Formula	Symmetry	Case	Theory	Result	observed
B2 CoGa	Pm-3m	-	PBEsol	bulk modulus 204 GPa	-
rock-salt MgS	-	at 15 GPa	PBE	bulk modulus 131 GPa	MgS (Fm-3m): bulk modulus = 78.9 GPa (powder, high-pressure equation of state)
cubic Cl$_{2}$Sr	-	at 4.5 GPa	PBE	volume 26 Å³/atom	Cl2Sr (Fm-3m) at ambient pressure: volume = 28.23 Å³/atom (diffraction)
FLi	-	under biaxial strain of -0.5% in the (111) plane	PBEsol	volume 8 Å³/atom	unstrained FLi (Fm-3m): volume = 8.17 Å³/atom (diffraction)
CsCl-type CdLa	-	at 3 GPa	PBEsol	bulk modulus 63 GPa	-
LiTiO2	I41/amd	-	PBEsol	bulk modulus 186 GPa	-
BN	F-43m	at 4 GPa	WC	volume 6 Å³/atom	BN (F-43m) at ambient pressure: volume = 5.91 Å³/atom (diffraction)
B2 AlIr	-	-	PBEsol	longitudinal speed of sound in a polycrystal 5.308 km/s; transverse speed of sound in a polycrystal 2.716 km/s; elastic Debye temperature 381.6 K	-